Calculated properties

At the r2SCAN, from the optical spectrum level, Nd6Zn5 (I4/mmm, No. 139) shows a plasma frequency of the Drude term of 3.17 eV.
According to r2SCAN meta-GGA, Fe4Ni3 (P-1, No. 2) has an energy width of the hyperbolic regime of 0.00 eV, a metric chroma (C*) of 4, a L* of 82, a color coordinate a* of -2, a CIELAB b* of 3 and a minimum plasma frequency over polarization directions of 6.12 eV.
At the Boltzmann equation in r2SCAN, with Cs's mass set to 300 level, CsVN2 (Fd-3m) (temperature: 300, mass of: Cs, mass: 300.0) shows a relative coherence contribution to the lattice thermal conductivity at room temperature (BTE, r2SCAN, one element's mass changed) of 15.00 %, a r2SCAN BTE 4ph share of heat-carrying phonon scattering at room temperature with mass substitution on one element of 18.0 %, a κ-weighted median phonon MFP at room temperature with mass substitution on one element (Boltzmann transport, r2SCAN meta-GGA) of 6.1 nm, a κ_ph,a (300 K, r2SCAN BTE, modified mass for one atomic species) of 8.35 W/mK, a r2SCAN lattice thermal conductivity κ_lat in the b direction at room temperature from the Boltzmann transport equation with one element's mass altered of 8.35 W/mK and a phonon thermal conductivity in the c direction at room temperature from the BTE with r2SCAN force constants and one element assigned a different mass of 8.35 W/mK.
According to Boltzmann equation in the hybrid HSE06, InV3O8 (P1, No. 1) (remark: without scattering by spins) has a maximum-to-minimum directional phonon thermal conductivity ratio at room temperature from HSE06 of 1.58, a HSE06 lattice thermal conductivity along the least conductive direction at room temperature of 2.72 W/mK and an average κ_L at room temperature (HSE06, BTE) of 3.60 W/mK.
At the r2SCAN+rVV10 level, Li7Cu2N3 (R-3m) shows a formation energy per atom of -0.41 eV atom⁻¹.
At the r2SCAN meta-GGA level, BaSn5 (P6/mmm, No. 191) shows a magnetic moment per atom of 0.00 μB/atom.
According to r2SCAN+rVV10, AuIn5Se4S4 (Cmm2, No. 35) has a crystal density of 5.45 g/cm³, an energy above the convex hull of competing phases of 48 meV atom⁻¹ and a cohesive energy (E_coh) of 3.46 eV atom⁻¹.
According to r2SCAN+U, LaAl3(BO3)4 (R32, No. 155) has a shear elastic modulus of 86 GPa and an elastic modulus of 224 GPa.
According to DFT (PBEsol), Ti2CN (R-3m, No. 166) has a ρ(300 K) of 11.8 uOhm cm.
At the r2SCAN+U with the gap of HSE06, with independent particles level, LiFeGe2O6 (C2/c, No. 15) shows an imaginary refractive index k of the film at 193 nm of 0.52 and a film refractive index at 193 nm of 1.97.
According to r2SCAN meta-GGA, Sc2SiS (I4_1/amd, No. 141) has a calculated E_gap of 0.00 eV.
At the AMSET without the carriers' screening of phonons (r2SCAN's bands fitted to HSE06's, with spin-orbit coupling) level, LaGaTe2 (P2_1/m, No. 11) shows a relative contribution of polar optical phonons to hole scattering in the pure crystal at 600 K of 98 %, a thermoelectric power factor (PF) anisotropy ratio, best/worst axis, with hole doping optimized for the best axis (AMSET, T = 600 K) of 4.2, a p-type PF_max (AMSET, best axis, 600 K) of 18.4 μW/(cm K²), a σ (p = 10¹⁹ cm⁻³, 600 K, AMSET) of 41 S/cm and a μ_p from AMSET at 600 K and 10¹⁹ holes/cm³ of 25 cm2/V·s.
According to r2SCAN+rVV10, Li3Sn4Se8 (R-3m, No. 166) has a formation energy per atom of -0.72 eV atom⁻¹.
According to r2SCAN+rVV10, the α-magnesium sulfate(112) surface has an ionization potential of 8.34 eV.
According to r2SCAN meta-GGA, Ni7Al (I4/mmm, No. 139) has a bulk modulus K of 204 GPa.
Experiment gives SrTiO3 (Pm-3m) a smallest direct gap of 3.75 eV (perovskite, ellipsometry). According to HSE06 hybrid DFT, cubic STO (Pm-3m, No. 221) has a calculated smallest valence-to-conduction band separation at the same k-point of 3.73 eV.
According to r2SCAN meta-GGA, Ti2ZnN (Cmcm) has a ratio of the second-largest to the largest principal plasma energy of 0.72, a solar absorptance α_s (flat surface) of 45 %, a light transmittance τ_v of a layer of thickness 10 nm under daylight illumination of 23 %, a plasmonic figure of merit −ε′/ε″ at 633 nm of 0.00, a reflectivity at 633 nm of 52 % and a polarised reflectance contrast ΔR at 633 nm of 1 points.
According to r2SCAN+U, Zr2MoO6 (P-1, No. 2) (remark: the magnetic order is undecided) has a largest atomic magnetic moment of 1.15 μ_B, a magnetization of 0.23 T and an energy of the lowest non-ferromagnetic order relative to the ferromagnetic state of 0.0 meV per magnetic atom.
When Fe3Si (Fm-3m) is measured, the volume is 11.34 Å³/atom (diffraction). At the r2SCAN meta-GGA level, triiron silicide (Fe3Si) (Fm-3m, No. 225) shows a volume of 11.1 Å³ per atom.
At the r2SCAN+rVV10 level, Li4Ba3Bi4 (Immm, No. 71) shows a shear elastic modulus of 24 GPa and an elastic modulus of 57 GPa.
At the r2SCAN+U with independent particles and r2SCAN+U's gap, at long wavelengths level, MgNi4O8 (R-3m, No. 166) (gap: own, wavelength: 589, thickness: 500) shows a zero-frequency IPA refractive index n(0) of 2.876 and a long-wavelength birefringence in the independent-particle approximation of 0.558.
According to r2SCAN meta-GGA, the Hf2SnN MAX phase(20-21) surface has a surface energy γ of 1.40 J m-2.
At the r2SCAN meta-GGA level, BaMg3TiN4 (Cm, No. 8) shows a lattice thermal conductivity along the most conductive direction at room temperature (BTE, r2SCAN) of 11.60 W/mK.
At the HSE06 hybrid DFT level, Sc2GeTe4 (C2/m, No. 12) shows a volume of 29.8 Å³ per atom.
At the an optimally tuned hybrid (PBE-based) level, Al2Ge2O7 (C2/c, No. 15) shows a tuned short-range exact-exchange admixture of 33.8 % and a ⟨r²⟩ − ⟨r⟩² of the Wannier function used for tuning of 0.86 Å².
As measured, ZnS (cubic, F-43m) has a thermal conductivity of 0.27 W/(cm K), or 27 W/(m K) (300 K). According to Boltzmann equation in PBEsol, wurtzite zinc sulphide (temperature: 300) has a mean κ_L at room temperature (BTE, PBEsol) of 38.36 W/mK, a phonon thermal conductivity κ_ph in the direction where it is lowest, from the Boltzmann equation with the PBEsol functional at room temperature of 37.43 W/mK, a PBEsol-BTE phonon thermal conductivity anisotropy factor (maximum/minimum) at room temperature of 1.07, an average fractional linewidth Γ/ω at room temperature from the phonon BTE with PBEsol force constants of 1.64 % and an interband tunnelling share of κ_lat at room temperature (Boltzmann equation, PBEsol functional) of 0.18 %.
At the Eliashberg theory (on r2SCAN's linear response, with PBEsol's spin-orbit correction) level, Ca4PdAu (Pmn2_1, No. 31) (spin-orbit: if heavy) shows an isotropic Eliashberg T_c (r2SCAN, SOC-corrected where applicable) of 0.0 K, an anisotropic Eliashberg T_c (r2SCAN, with any spin-orbit correction) of 0.0 K, a r2SCAN electron-phonon coupling constant λ including any spin-orbit correction of 0.36, a logarithmic moment ω_log of the Eliashberg spectral function at the r2SCAN level, after any spin-orbit correction of 6.8 meV, a Sommerfeld coefficient γ (r2SCAN, SOC-corrected where applicable) of 12.29 mJ/(mol K²) and a λ⟨ω²⟩ of 40.5 meV².
According to r2SCAN meta-GGA, ZrSnSe4 (Imm2, No. 44) has a shear elastic modulus of 13 GPa and an elastic modulus of 31 GPa.
According to Boltzmann equation in r2SCAN+U, Co2As2O5 (P-1, No. 2) (remark: without scattering by spins) has a ratio of maximum to minimum directional lattice thermal conductivity at room temperature from the Boltzmann transport equation with r2SCAN+U of 2.27, a r2SCAN+U phonon thermal conductivity at room temperature in the direction of poorest heat conduction of 1.27 W/mK and an orientation-averaged phonon thermal conductivity at room temperature from r²SCAN+U Boltzmann transport calculations of 2.11 W/mK.
At the r2SCAN+rVV10 level, Mg2GeSiN4 (Pc, No. 7) shows a calculated E_P at the smallest direct gap of 3.96 eV.
According to r2SCAN+rVV10, Ge3Te4 (Fd-3m) has a formation energy per atom of 0.06 eV atom⁻¹.
At the HSE06 hybrid DFT level, Sc7Au2Te2 (Imm2) shows a κ-weighted median phonon MFP (HSE06, BTE, 300 K) of 43.0 nm and a relative weight of four-phonon processes in the scattering of heat-conducting phonons at room temperature with the HSE06 hybrid functional of 6.12 %.